crystal, symmetry, case, method, remark, result, lab value
SiO2, #12, -, PBEsol+D3(BJ), -, electron band mass 0.43 m0, "SiO2 (amorphous): electron mass 0.5 m_e (film, tunnelling effective mass, thermally grown thin oxide, Fowler-Nordheim tunnelling)"
SnInNaF6, #149, -, PET-OMat-S (machine-learned potential), -, stiffness matrix element C44 8.14 GPa; isotropic Poisson ratio (VRH) 0.327; longitudinal wave velocity of the polycrystalline aggregate 2.905 km/s; aggregate shear-wave velocity VS 1.474 km/s; θD from elastic constants 184.0 K, -
MnB4, Immm, -, r2SCAN, -, volume 7.3 A^3/atom, MnB4 (C2/m): volume 7.33 Å³/atom (diffraction)
K2ZrTaN6, P4/mmm, P4/mmm order with 33% unlike pairs, r²SCAN+SOC, -, volume 14.9 A^3/atom, -
Hf4Si2CO, #164, -, PBEsol, without LO-TO splitting, ω_max(Γ) 616 cm⁻¹, -
Hf4CN, #109, -, r²SCAN+rVV10, -, ΔEf -1.09 eV atom⁻¹, -
C10H8N2Se2, P21/c, -, rVV10, -, mean Se-site bond distance (CN = 2) 1.922 Å, -
Ga2In2SeTe3, #160, -, r2SCAN, -, density of states within about 0.2 eV of the Fermi energy 0.337 states/eV per atom, -
SnPb2S3, #59, -, rMS-RPBEl, -, ΔEf -0.37 eV atom⁻¹, -
C4H4O2, #4, +1% biaxial strain in the (001) plane, LDA, -, calculated band gap 3.45 eV, -
Be2ZnS2Se, Cmc21, -, PBEsol, -, harmonic average of the effective mass of holes over crystal directions 0.463 m0, -
CuO2, #63, -, rev-vdW-DF2, -, volume 9.4 A^3/atom, CuO2 (Fmmm): volume 18.93 Å³/atom (diffraction)
AgCu2, #194, -, PET-OMAD-S (machine-learned potential), -, ΔEf 0.19 eV atom⁻¹, -
MnCo3Fe4, #47, -, PET-OMat-S (machine-learned potential), -, volume 11.1 A^3/atom, -
Ni2PdPt2Co3, #47, -1.2% uniaxial strain along [001], PBEsol, -, density of states within about 0.2 eV of the Fermi energy 1.204 states/eV per atom; spin polarisation in the vicinity of the Fermi level -66.99 %; maximum spin magnetic moment on a single atom 1.848 Bohr magnetons; strain energy 1.128 meV per atom; uniaxial stress (tension positive) -2.410 GPa, -
Cu2InBSe4, Ama2, -, PBEsol, doubtful: it relaxed to a cell whose proportions differ from the given one's by over 8%, R at 589 nm 32.00 %; refractive index n (λ = 589 nm) 3.384; Im(ñ) at 589 nm 0.830; refractive index n (λ = 193 nm) 2.001; Im(ñ) at 193 nm 2.096, -
MnPdNi4, F-43m, spins parallel, PBEsol, doubtful, spin polarisation in the vicinity of the Fermi level -28.14 %, -
Sc2Se3, #70, -, HSE06, -, volume 24.2 A^3/atom, -
PbCdTeO6, #149, -, PET-OMat-S (machine-learned potential), -, bulk modulus B0 94 GPa, -
Sn2MoZr2Se10, #156, -, v2-sregTM, -, calculated band gap 0.00 eV, -
CsNaMgPb, Ama2, -0.75% uniaxial strain along [001], r²SCAN+rVV10, "doubtful: the average over energy may be far from the value at the Fermi level itself, and can even change the other way", density of states within about 0.2 eV of the Fermi energy 0.298 states/eV per atom, -
PbGa2PtSr, #107, at 10 GPa, AM05, -, density of states within about 0.2 eV of the Fermi energy 0.354 states/eV per atom, -
SnAsS3, #12, -, rev-vdW-DF2, -, absorption edge at α = 10 μm⁻¹ 1.691 eV; R at 589 nm 41.28 %; refractive index n (λ = 589 nm) 4.111; Im(ñ) at 193 nm 1.962, -
CuPt4NiCo4, #8, -, HSE12s, -, calculated band gap 0.00 eV, -
Co2Pt2PdNi, P4mm, -, AM05, -, density of states within about 0.2 eV of the Fermi energy 1.075 states/eV per atom; spin polarisation in the vicinity of the Fermi level -62.75 %; maximum spin magnetic moment on a single atom 1.996 Bohr magnetons, -
SnMg2Si2O8, #12, -, GW (G0W0 from r²SCAN), -, calculated band gap 6.44 eV, -
Ga8AsP3Sb4, C2, on the lattice of Al8AsP3Sb4, r2SCAN, -, harmonic average of the effective mass of holes over crystal directions 0.131 m0, -
Cs2SiF6, #225, -, PBEsol, -, frequency of the lowest Γ-point optical mode (negative values denote imaginary frequencies) 63.14 cm⁻¹; average ε∞ 2.059; polarization-averaged long-wavelength refractive index 1.435; birefringence (ne − no) 0.000, refractive index 1.38 (at 589.3 nm)
hP12-WB2, P63/mmc, -, HSE06, -, volume 9.1 A^3/atom, volume 8.91 Å³/atom (diffraction)
Ga2La, #191, -1.2% biaxial strain in the (11-20) plane, PBEsol, without LO-TO splitting, ω_max(Γ) 255 cm⁻¹, -
ZnDySi, #187, -, SCAN+rVV10, -, volume 19.3 A^3/atom, -
Al5GaFe6, #65, spins alternating (001) planes, PBEsol, -, net magnetization 0.00 Bohr magnetons per atom, -